Calculated properties

Mg8SSe4Te3 (P3m1) by GGA-PBE => volume 29.0 Å³ per atom
Pt4Ni4GeSi7 (Pm), -2.4% biaxial strain in the (001) plane by GGA-PBE => volume 13.6 Å³ per atom
rock-salt SrSe (Fm-3m, No. 225) by rSCAN => volume 30.8 Å³ per atom; vs expt.: volume = 30.23 Å³/atom (diffraction)
Mn2LiNaS4 (Pmm2, No. 25), +1% biaxial strain in the (001) plane by vdW-DF2 (remark: not the ground state) => magnetic moment 1.00 μB per atom
NiCoB2 (Amm2, No. 38), +3% biaxial strain in the (001) plane by DFT-LDA => density of states within about 0.2 eV of the Fermi level 0.540 states/eV per atom, mean Fermi velocity 3.132 10⁵ m/s
ordered Ga0.5Al0.5N (P4/mmm, No. 123) by HSEsol => theoretical band gap 2.41 eV
VO (I4/mmm, No. 139) by DFT-LDA => volume 8.8 Å³ per atom; vs expt.: VO (Fm-3m): volume = 8.57 Å³/atom (diffraction)
NaBiS2 (I41/amd) by rVV10 => theoretical band gap 0.83 eV; vs expt.: NaBiS2 (alloy, Fm-3m): band gap = 1.4 eV (nanostructure, optical absorption)
GeSe2, 2D slab by AM05 (remark: doubtful: it includes the strain energy of another functional's geometry) => formation energy -0.17 eV per atom
Ni3Pt (C2/m, No. 12), spins ferromagnetic by r²SCAN => magnetic moment 0.67 μB per atom; vs expt.: Ni0.75Pt0.25 (alloy): saturation moment per atom = 0.44 μB
ordered GaP0.5Sb0.5 (P-4m2, No. 115) by PET-OMAD-S (machine-learned potential) (remark: without LO-TO splitting) => highest zone-center phonon 319 cm⁻¹
L10 PtNi (P4/mmm, No. 123), no spin by GGA-PBEsol => lattice constant a 2.680 Å, lattice constant c 3.546 Å, density 16.54 g/cm³, mean distance to the nearest neighbour 2.595 Å